Calculated properties

crystal  symmetry  system  method  remark  result  observed
tetragonal Zr₄V₅  I4/mmm  AFM stacking of FM (001) layers  DFT-PBEsol  doubtful  max. atomic spin moment ms 0.588 Bohr magnetons  -
CoPt3  P4/nmm  -  r2SCAN+rVV10  doubtful  max. atomic spin moment ms 2.056 Bohr magnetons  CoPt3 (L1_2 ordered, Pm-3m): ordered moment = 1.64 μB (for Co, bulk, chemically ordered, polarized neutron scattering)
NaVF3  Imma  -  DFT (r2SCAN)  -  max. atomic spin moment ms 2.612 Bohr magnetons  -
tetragonal ScPtCo₂  P4/mmm  FM configuration  hybrid DFT (HSE06)  -  max. atomic spin moment ms 1.759 Bohr magnetons  -
MnV2O2F8  C2/m  at 1 GPa  mBEEF  -  max. atomic spin moment ms 4.498 Bohr magnetons  -
rhombohedral CrRuIrGa  R3m  uniaxial strain ε = +2% along [11̄00]  DFT-PBEsol  doubtful: the result may have an error that comes from the set-up or the analysis  max. atomic spin moment ms 2.176 Bohr magnetons  -
2H delafossite CuCrO₂  -  FM configuration  hybrid DFT (HSE06)  -  max. atomic spin moment ms 2.895 Bohr magnetons  CuCrO2 (R-3m): ordered moment = 2.8 μB (single crystal, for Cr, 5 K, neutron diffraction)
rhombohedral PdNiF₆  R3̄  spin spiral with a rotation angle of 90°  AM05  -  max. atomic spin moment ms 1.495 Bohr magnetons; energy relative to the FM-initialized state 13.14 meV per Ni atom  -
tetragonal Rh₂MnIn  P4/mmm  FM configuration  optPBE-vdW  -  max. atomic spin moment ms 3.634 Bohr magnetons  -
monoclinic LaV₂O₆  C2/m  -  hybrid DFT (HSE06)  -  max. atomic spin moment ms 0.568 Bohr magnetons  -
trigonal Eu₂CN₂O₂  P3̄m1  -  hybrid DFT (HSE06)  -  max. atomic spin moment ms 5.904 Bohr magnetons  -
Cs2CrOBr5  I4mm  -  ωB97X  -  max. atomic spin moment ms 1.768 Bohr magnetons  -
V2Bi5O12  C2/m  spins alternating (110) planes  HSE12s  -  max. atomic spin moment ms 1.016 Bohr magnetons  -
monoclinic C₁₂H₂₄MnN₆O₂S₄  P2₁/c  under 4 GPa  r2SCAN+D3(BJ)  -  max. atomic spin moment ms 4.262 Bohr magnetons  -
monoclinic ScMnBr₅  C2/c  -  HISS  -  max. atomic spin moment ms 4.615 Bohr magnetons  -
triclinic NaMnO₂  P1̄  in the unit cell of AgMnO₂  hybrid DFT (HSE06)  -  max. atomic spin moment ms 3.265 Bohr magnetons  unstrained NaMnO2 (P-1): ordered moment = 2.92 μB (for Mn, neutron powder diffraction)